Simulation summary

## CoO2 (space group Pbcn)
r2SCAN+U results
mean atomic volume: 8.4 Å^3/atom
experiment: CoO2 (Cm): volume = 10.12 Å³/atom (diffraction)